How well do first-principles methods describe Tl5SbO5 (Cmc21)?

Volume: calculated: DFT-r2SCAN 20.37 Å³/atom | measured: 19.52 Å³/atom (diffraction)